Calculated properties

[DFT (PBEsol)] ordered Ba0.6Sr0.4TiO3 in C2/m: volume = 12.2 Å3/atom
[r2SCAN+U] CuSr2O2Cl2 in I4/mmm (remark: in its own antiferromagnetic order): magnetic moment per atom = 0.00 Bohr magnetons per atom
[HSEsol] corundum-type Nb2Co4O9: calculated electronic band gap = 3.13 eV
[r2SCAN+rVV10, Reuss's bound, as under hydrostatic pressure] orthorhombic PbCsBr3: bulk modulus = 18 GPa; vs observed: bulk modulus 17.5 GPa (orthorhombic perovskite, 300 K, high-pressure synchrotron powder XRD)
[r2SCAN meta-GGA] diamond cubic Si in Fd-3m: volume = 20.2 Å3/atom; vs observed: volume 20.02 Å³/atom (298 K, diffraction)
[BEEF-vdW] CaCu5-type LaNi5 in P6/mmm: spin moment of nickel = 0.40 Bohr magnetons
[HSE06, corrected for spin-orbit coupling] half-Heusler BiPdLa: calculated smallest direct band-gap energy E_g,dir = 0.70 eV
[HSE06 hybrid DFT] zinc-blende InAs in F-43m: E_form = -0.36 eV/atom; vs observed: formation enthalpy -57.7 kJ/mol (zincblende, 300 K)